Formula & Symmetry & System & Functional & Remark & Result & lab value \\
\hline
CeRu2Si2(100) surface & I4/mmm, No. 139 & 8.3 Å thick layer & PBEsol & - & mean nearest-neighbour distance 2.499 angstrom; distance between the top and bottom atomic planes of the slab 6.300 angstrom; shortest interatomic distance d$_{min}$ 2.336 angstrom & - \\
pyrite-type PtSb$_2$ & Pa$\bar{3}$ & Pb dopant on a Sb site, Pb doping level: 12.5% & WC & - & density of states within about 0.4 eV of the Fermi energy 0.371 states/eV per atom & - \\
Al$_2$GaInP$_4$(11$\bar{2}$0) surface & P3m1 & thickness t = 3.9 Å & PBE & - & EA 3.61 eV & - \\
CrN$_2$Ta(010) surface & Cm & thickness t = 4.1 Å & PBEsol & not the ground state & work function φ 3.69 eV & - \\
NbO$_5$V & P2/m & - & PBE & - & E$_{form}$ -2.38 eV per atom & - \\
GaAs & R-3m & neutral Ga-on-As antisite, 28-atom cell, As-rich & LDA & doubtful: it includes the strain energy of another functional's geometry & E$_f$ 1.58 eV & - \\
RuCoSi2 & - & (100) film, about 9 Å thick & LDA & - & density of states within about 0.2 eV of the Fermi energy 0.504 states/eV per atom & - \\
B2 TiRu & Pm-3m & (110) surface, 10.8 Å film & r²SCAN & - & density of states within about 0.2 eV of the Fermi energy 0.617 states/eV per atom & - \\
SnGeO4 & Pmn21 & (010) surface, 9.3 Å film & LDA & - & EA 7.00 eV & - \\
As$_4$La$_3$Y & I4/mmm & - & PBE & - & density of states within about 0.4 eV of the Fermi energy 0.139 states/eV per atom & - \\
ordered InBr$_{0.5}$I$_{0.5}$ & Amm2 & - & r²SCAN+rVV10 & - & electron band mass 0.24 m_e & - \\
Ga2TeSe & P63mc & sheet, 2 layers & rev-vdW-DF2 & doubtful & valence band maximum below the vacuum level 5.67 eV & - \\
AgAlCu(010) surface & Imm2 & thickness t = 6.3 Å & r²SCAN & - & density of states within about 0.2 eV of the Fermi energy 0.279 states/eV per atom & - \\
GeSi5N8 & Pm & Al substituting for Si (site 4 of 5), 20% Al & PBEsol & doubtful & total magnetization of the cell 0.321 μ_B; largest single-site spin moment (m$_{max}$) 0.090 μ_B & - \\
face-centered cubic Ti(110) surface & - & thickness t = 14.3 Å & PBEsol & - & surface energy γ 2.06 J/m² & Ti (phase not stated): mean surface energy = 1.7 J/m² (high temperature, printed temperature unit doubtful) \\
PbSnTe$_2$(110) surface & P4/mmm & thickness t = 9.5 Å & HSE06 & - & calculated E$_g$^dir 0.722 eV & - \\
BiSe$_4$Ta & Cm & nanosheet, 1L & PBE & doubtful: it includes the strain energy of another functional's geometry & E$_{form}$ -0.42 eV per atom & - \\
O$_4$WZn(001) surface & P2/c & thickness t = 7.5 Å & HSE06@PBE & - & calculated E$_g$^dir 4.772 eV & - \\
Al$_2$Ni & Immm & - & LDA & - & mean atomic volume 12.6 Å^3/atom & - \\
orthorhombic PdSi & - & - & MACE-MPA-0 (machine-learned potential) & - & mean atomic volume 14.7 Å^3/atom & volume = 14.51 Å³/atom (diffraction) \\
ordered Zr$_{0.5}$Ti$_{0.5}$C(010) surface & Pmmn & thickness t = 9.0 Å & PBEsol & - & calculated electronic band gap 0.00 eV & - \\
In2Ga2As2SbP & Pm & - & PBEsol & - & maximum zone-centre phonon frequency ω$_{max}$ of the modelled cell 328.8 cm-1; ΔH$_{mix}$ relative to InGaAsSb (Pmn21) and InGaAsP (Pmn21) 14.62 meV per atom & - \\
Mg$_2$O$_6$SiTi & R3 & Bi dopant on a Ti site, 1/4 substitution & PBEsol & - & total magnetization of the cell 0.999 μ_B; largest single-site spin moment (m$_{max}$) 0.176 μ_B & - \\
Ag2InSn & P4/mmm & - & PET-OMAD-S (machine-learned potential) & - & stiffness matrix element C11 75.37 GPa; stiffness matrix element C12 67.42 GPa; stiffness matrix element C13 62.88 GPa; stiffness matrix element C33 97.50 GPa; stiffness matrix element C44 -0.96 GPa & - \\
Al$_2$CS(11$\bar{2}$0) surface & R3m & thickness t = 5.2 Å & MACE-MPA-0 (machine-learned potential) & - & surface energy γ 1.20 J/m² & - \\
B1 NSc & - & neutral N vacancy, 32-atom simulation cell, Sc-rich chemical potentials & PBEsol & - & E$_f$ -0.62 eV & - \\
AlGaNP & R3m & neutral P vacancy, 28-atom cell, from the pure elements & PBE+D3(BJ) & doubtful: it includes the strain energy of another functional's geometry & E$_f$ 1.48 eV & - \\
BiSb$_3$Te$_6$ & Cm & nanosheet, 2L & PBE+D3(BJ) & - & valence band maximum below the vacuum level 4.74 eV & - \\
ReCoP & Pnma & - & PBE & - & B$_0$ 277 GPa & - \\
W4MoN5 & P-6m2 & C substituting for N (site 1 of 3), 1 in 20 & optB88-vdW & doubtful: the cells may differ in a second way, such as a distortion that only some of them made, so their differences needn't come from the stated change & density of states within about 0.4 eV of the Fermi energy 0.514 states/eV per atom & - \\
ClFe$_2$P & P4mm & nanosheet, 1L & PBE & - & density of states within about 0.2 eV of the Fermi energy 0.633 states/eV per atom; degree of spin polarisation around E$_F$ -6.62 %; largest single-site spin moment (m$_{max}$) 2.173 μ_B & - \\
AsGaInP(010) surface & Cm & thickness t = 10.3 Å & PBE+D3 & - & EA 4.09 eV & - \\